DFT results

rhombohedral GaLaO3 (#167) was studied in HSE06 hybrid DFT, where its calculated band gap equals 5.06 eV. When GaLaO3 (Pnma) is measured, the band gap is 4.4 eV.
Within GGA-PBE, Al4GeO8 (C2/m) is found to have a calculated band gap of 3.71 eV.
Within HSE06@PBE, a (001)-oriented rutile HfO2 surface (#136) (4.8 Å film) is found to have a calculated band gap of 4.09 eV. In the lab, bulk HfO2 (amorphous) shows a band gap of 5.7 eV (electron energy loss spectroscopy).
scheelite-type PbWO4 was studied in HSE06@PBE, where its calculated band gap equals 4.72 eV. Experiment gives it an optical gap of 4.3 eV (exciton peak from polarized reflectivity).